Benchmark for LaIr3B2 (P6/mmm)

Lattice constant a. Calculations give 5.541 Å with PBEsol and 5.57 Å with r2SCAN. In the lab it is 5.543 Å (diffraction).

Lattice constant c. Calculations give 3.083 Å with PBEsol and 3.108 Å with r2SCAN. Experiment gives 3.115 Å (300 K, powder XRD) and 3.116 Å (CeCo3B2 type).

Superconducting temperature. Calculations give 3 K with isotropic Eliashberg theory in PBEsol, 3.4 K with PBEsol + spin-orbit coupling, by Allen and Dynes formula, 2.8 K with PBEsol + spin-orbit coupling, 4 K with r2SCAN, 3.3 K with PBEsol + spin-orbit coupling, by McMillan's formula, 4.8 K with r2SCAN, by Allen and Dynes formula, 4.3 K with anisotropic Eliashberg theory in PBEsol and 4.5 K with r2SCAN, by McMillan's formula. Measurements give 1.65 K (CaCu5 type (hP6)).

Volume. Calculations give 13.64 Å³/atom with HSE06, 14.06 Å³/atom with PBE, 14.07 Å³/atom with PET-OMat-S (machine-learned potential), 13.77 Å³/atom with r2SCAN+rVV10, 13.65 Å³/atom with PBEsol, 13.79 Å³/atom with PET-MAD-S 1.6 (machine-learned potential), 13.88 Å³/atom with r2SCAN, 13.6 Å³/atom with AM05+U, 14.1 Å³/atom with MACE-MPA-0 (machine-learned potential) and 13.65 Å³/atom with revTPSS. In the lab it is 13.82 Å³/atom (diffraction).

Band gap. Calculations give 0.00 eV with PBEsol+SOC, 0.00 eV with r2SCAN, 0.00 eV with HSE06, 0.00 eV with PBE, 0.00 eV with optB88-vdW, 0.00 eV with PBEsol, 0.00 eV with AM05+U, 0.00 eV with r2SCAN+rVV10, 0.00 eV with rSCAN, 0.00 eV with revTPSS and 0.00 eV with LDA (VWN). Measurements give 0 eV (a metal, no gap).